Calculated properties

- rhombohedral Al2PSb in R3m, at 8 GPa: DFT-PBE V/N 22.7 A^3/atom
- NiAs-type molybdenum mononitride, +1.5% biaxial strain in the (11-20) plane: DFT-PBEsol V/N 10.0 A^3/atom; vs experiment: unstrained MoN (P63mc): volume 10.01 Å³/atom (diffraction)
- trigonal InScYN3 in P3m1, +1.5% biaxial strain in the (0001) plane: PET-OMAD-S (machine-learned potential) V/N 12.9 A^3/atom
- WReTe4 in P-6m2: rev-vdW-DF2 V/N 25.7 A^3/atom
- monoclinic Ni5Sm2Ho6B12 in C2/m: DFT-PBE V/N 13.8 A^3/atom
- tetragonal yttrium orthoniobate in P-4m2: DFT-PBEsol V/N 11.3 A^3/atom; vs experiment: YNbO4 (C2/c): volume 12.22 Å³/atom (diffraction)
- orthorhombic Zr2PbBaO6 in Amm2: PET-OMat-S (machine-learned potential) V/N 15.1 A^3/atom
- tetragonal copper(II) sulphide in P42/mmc, -1.6% uniaxial strain along [100]: DFT-PBEsol V/N 17.2 A^3/atom; vs experiment: unstrained CuS (P63/mmc): volume 16.96 Å³/atom (295 K, diffraction)
- α-trisilicon tetranitride: DFT-PBE V/N 10.7 A^3/atom; vs experiment: volume 10.49 Å³/atom (diffraction)
- LiBr in F-43m: DFT-r2SCAN V/N 24.8 A^3/atom; vs experiment: LiBr (Fm-3m): volume 20.81 Å³/atom (diffraction)
- hexagonal AuYO2 in P63/mmc: DFT-PBE V/N 16.8 A^3/atom
- trigonal GeSiCSn in P3m1: PET-OMat-S (machine-learned potential) V/N 19.0 A^3/atom
- orthorhombic Zr2SiGeO8 in Imm2: DFT-r2SCAN V/N 10.7 A^3/atom
- tetragonal Al2InF9 in P4/mmm: MACE-MPA-0 (machine-learned potential) V/N 14.5 A^3/atom
- tetragonal potassium tetraoxotechnetate(VII) in I41/a, at 3 GPa: DFT-r2SCAN V/N 15.4 A^3/atom; vs experiment: KTcO4 (I41/a) at ambient pressure: volume 16.99 Å³/atom (diffraction)
- TiTaNbC3 in P3m1: DFT-PBE V/N 10.9 A^3/atom
- HfWTe8 in P422, -2.25% biaxial strain in the (001) plane: DFT-PBE V/N 29.4 A^3/atom
- orthorhombic TiSnBa2O6 in Amm2, -0.5% biaxial strain in the (001) plane: DFT-PBEsol V/N 13.4 A^3/atom
- Co2CrFe3O8 in R-3m, +1.5% biaxial strain in the (0001) plane: DFT-PBE V/N 10.5 A^3/atom
- wurtzite indium mononitride in P63mc: DFT-r2SCAN V/N 15.6 A^3/atom; vs experiment: volume 15.39 Å³/atom (diffraction)
- tetragonal In2SbBi in P4mm: PBE+D3(BJ) V/N 28.6 A^3/atom
- orthorhombic Co2Sc3Si3 in Cmcm, at 5 GPa: DFT-PBEsol V/N 14.7 A^3/atom
- tetragonal Hf4CN2 in I4/mmm: SevenNet-0 (machine-learned potential) V/N 13.7 A^3/atom
- orthorhombic W3MoS8 in Imm2, -2% biaxial strain in the (010) plane: DFT (LDA) V/N 16.3 A^3/atom
- trigonal Al4Se3S in P3m1: SevenNet-l3i5+D3(BJ) (machine-learned potential) V/N 24.2 A^3/atom
- trigonal ZrHfCN in P3m1, +2.4% uniaxial strain along [1-100]: DFT-PBEsol V/N 12.2 A^3/atom
- orthorhombic copper dichloride in Pnnm, -3% biaxial strain in the (010) plane: DFT (LDA) (remark: doubtful) V/N 19.0 A^3/atom; vs experiment: unstrained CuCl2 (C2/m): volume 21.92 Å³/atom (diffraction)
- monoclinic Pd2GeSi in P21, +0.8% biaxial strain in the (001) plane: PET-OMAD-S (machine-learned potential) V/N 14.8 A^3/atom
- wurtzite SiGe: DFT-r2SCAN V/N 21.3 A^3/atom
- orthorhombic MoWN2 in Imm2: DFT-PBEsol V/N 9.9 A^3/atom
- trigonal In3Pb5 in P3m1: DFT-PBEsol V/N 28.2 A^3/atom
- trigonal SnSiGe2 in P3m1, -2% biaxial strain in the (0001) plane: GFN1-xTB (tight binding) V/N 24.9 A^3/atom